GGA-PBEsol run on BaSrCd4As4 in P-3m1, 2 + 2 superlattice (remark: doubtful: it includes the strain energy of another functional's geometry) finished: E_f = -0.61 eV/atom
GGA-PBE run on RuAlBi2O6 in R3, superlattice with 1/1 periodicity finished: E_f = -1.46 eV/atom
PET-OMAD-S (machine-learned potential) run on AgAl in P4/mmm, superlattice with 1/1 periodicity finished: atomic volume = 16.1 Å³ per atom [experiment: AgAl (R-3m): volume = 17.18 Å³/atom (diffraction)]
GGA-PBEsol run on CuAu-ordered GaP0.5As0.5 finished: C33 = 121.5 GPa, C44 = 60.49 GPa, isotropic Poisson ratio (VRH) = 0.242, Vickers hardness (empirical model) = 7.242 GPa, speed of sound (longitudinal, polycrystalline) = 5.433 km/s, S-wave velocity of the polycrystalline material = 3.170 km/s
rev-vdW-DF2 run on WSeTe, 2D form, 2L, parallel, top-layer Se over bottom-layer Te (remark: doubtful) finished: CBM depth below vacuum = 3.40 eV
r2SCAN meta-GGA run on ordered NiS0.5Se0.5 in P-6m2 finished: E_f = -0.30 eV/atom
PW91 run on Al2Ga2SiCO2 in P3m1, superlattice with 2/2 periodicity finished: computed E_g = 0.00 eV
PET-MAD-S 1.6 (machine-learned potential) run on ordered Hf0.5Ti0.5Si0.5Ge0.5 in Pmma, superlattice with 2/2 periodicity finished: atomic volume = 16.6 Å³ per atom
GGA-PBEsol run on IrGaRe6 in P4/nmm, superlattice with 2/2 periodicity finished: density of states within about 0.4 eV of the Fermi energy = 0.878 states/eV per atom
PET-MAD-S 1.6+D3(BJ) (machine-learned potential) run on Sc4AlGaN6 in Pmmm, 1 + 1 superlattice finished: E_f = -1.78 eV/atom
r2SCAN+D3(BJ) run on HfSTe in C2/m finished: mean interatomic distance between tellurium and its 3 nearest neighbouring atoms = 2.868 angstrom
GGA-PBE run on NiPtCoMn in P4mm (remark: doubtful: it includes the strain energy of another functional's geometry) finished: E_f = -0.03 eV/atom
MACE-MPA-0 (machine-learned potential) run on ordered KCl0.5I0.25Br0.25 in P2/m, superlattice with 1/1 periodicity finished: G_Hill = 7.14 GPa, Young's modulus (Voigt–Reuss–Hill average) = 18.58 GPa, isotropic Poisson ratio (VRH) = 0.301, speed of sound (longitudinal, polycrystalline) = 3.211 km/s, S-wave velocity of the polycrystalline material = 1.712 km/s, Debye temperature from elastic wave velocities = 170.9 K
PET-OMat-S (machine-learned potential) run on TaLi2SbS6 in R3, superlattice with 2/2 periodicity finished: E_f = -0.66 eV/atom
GGA-PBEsol run on LiAsSe2 in Cm finished: mean interatomic distance between lithium and its 6 nearest neighbouring atoms = 2.743 angstrom
B3LYP run on CaBaNCl in R3m finished: computed E_g = 3.17 eV
PBE+D3(BJ) run on Re2Mo2S2Se5Te in P3m1, 2 + 2 superlattice finished: density = 8.250 g/cm^3, mean nearest-neighbour (NN) spacing = 2.495 angstrom, cell length a = 3.266 angstrom, c-axis lattice parameter = 25.08 angstrom, mean interatomic distance between molybdenum and its 6 nearest neighbouring atoms = 2.540 angstrom, mean interatomic distance between rhenium and its 6 nearest neighbouring atoms = 2.494 angstrom
GGA-PBE run on Ta2CN in P-6m2, superlattice with 1/1 periodicity finished: atomic volume = 11.3 Å³ per atom
r2SCANh run on ordered BaTe0.5Se0.5 in P4/nmm, superlattice with 4/4 periodicity finished: computed E_g = 2.25 eV
PET-MAD-S 1.6 (machine-learned potential) run on molybdenum tetraboride in Immm finished: E_f = -0.19 eV/atom
PET-OMAD-S (machine-learned potential) run on Au2Pd2In3Sn in Pmm2 finished: G_Hill = 22.58 GPa, Young's modulus (Voigt–Reuss–Hill average) = 62.82 GPa, highest Γ-point phonon frequency of the simulation cell = 178.9 cm⁻¹
LAK run on GeBi2SeTe3, 2D form, two monolayers stacked with a 180° twist, tellurium above selenium (remark: doubtful: the k-points may have missed a band edge, or a crossing of bands) finished: ionization potential = 4.08 eV
PBE+D3(BJ) run on PbSiC2 in P63mc finished: computed E_g = 0.30 eV
GGA-PBE run on tantalum diarsenide in I4/mmm finished: atomic volume = 17.0 Å³ per atom
GGA-PBEsol run on In2AgCuS4 in P-4m2, superlattice with 1/1 periodicity finished: E_f = -0.47 eV/atom
vdW-DF-C09 run on platinum dioxide, 2D form, bilayer, parallel stacking, O over O finished: CBM depth below vacuum = 5.52 eV
PET-OMat-S (machine-learned potential) run on Sn2WZrS8 in C2/m finished: atomic volume = 24.2 Å³ per atom
GGA-PBEsol run on NiCoSi2Ge2 in R3m, superlattice with 4/4 periodicity finished: density = 6.432 g/cm^3, mean nearest-neighbour (NN) spacing = 2.344 angstrom, cell length a = 3.858 angstrom, c-axis lattice parameter = 38.34 angstrom, mean interatomic distance between silicon and its 4 nearest neighbouring atoms = 2.351 angstrom, mean interatomic distance between germanium and its 4 nearest neighbouring atoms = 2.398 angstrom
GGA-PBEsol run on ordered In0.5Ga0.5S in Pmn21 finished: electron effective mass = 0.27 mₑ
AM05 run on ordered Zr0.5Ti0.5Si0.5Ge0.5 in P21, superlattice with 2/2 periodicity (remark: doubtful: it includes the strain energy of another functional's geometry) finished: E_f = -0.85 eV/atom
r2SCAN meta-GGA run on ordered PbCdSeTe0.5S0.5 in Pm, superlattice with 1/1 periodicity finished: hole effective mass (harmonic mean over directions) = 0.634 mₑ
PBE+D3(BJ) run on BiScSe2Te, 2D form, two monolayers stacked with a 180° twist, tellurium above bismuth (remark: doubtful) finished: CBM depth below vacuum = 3.89 eV